At the G0W0 from r²SCAN level, spinel cadmium indium selenide (gap: G0W0, wavelength: 589, thickness: 500) shows a calculated band gap by G0W0 to which the spectrum is moved of 1.26 eV. Experimentally, CdIn2Se4 (P-42m) has a band gap of 1.55 eV (photocurrent spectral response in a photoelectrochemical cell). At the G0W0 from r²SCAN level, ScMgLuSe4 (Imma) (gap: G0W0, wavelength: 450, thickness: 500) shows a calculated band gap by G0W0 to which the spectrum is moved of 2.91 eV.